Q: What does r²SCAN give for gadolinium orthoaluminate perovskite?
A: The magnetic moment is 0.00 μB per atom.

Task: estimate the r²SCAN result for rocksalt magnesium monosulfide (Fm$\bar{3}$m).
Answer: volume 17.6 Å³ per atom
As measured, it has a volume of 17.61 Å³/atom (diffraction).

Task: estimate the r²SCAN result for the NbZr$_4$Te$_4$ (1 2 0) surface (I4/m).
Answer: work function 3.49 eV

Q: What does r²SCAN+rVV10 give for Sn$_5$Te$_6$ (C2/m)?
A: The formation energy is -0.25 eV per atom.